| formula | symmetry | functional | result | lab value |
|---|---|---|---|---|
| Rb4Ge(P2Se6)2 | Pca21 | LAK | lattice constant a 14.479 Å; lattice constant b 7.474 Å; lattice constant c 24.684 Å | a = 14.188, b = 7.357, c = 24.291 Å (293 K, diffraction, on the paper's own axes) |
| Rb2AgVS4 | Fddd | RPBE | lattice constant a 5.950 Å; lattice constant b 14.251 Å; lattice constant c 24.779 Å | a = 5.82, b = 13.359, c = 23.184 Å (diffraction, on the paper's own axes) |
| FeB-type MnB | Pnma | B3LYP | lattice constant a 5.668 Å; lattice constant b 2.961 Å; lattice constant c 4.149 Å | a = 5.56, b = 2.977, c = 4.145 Å (diffraction, on the paper's own axes) |
| ilmenite NaBiO3 | R-3 | GGA-PBEsol | lattice constant a 5.603 Å; lattice constant c 16.050 Å | a = 5.56, c = 16.02 Å (diffraction) |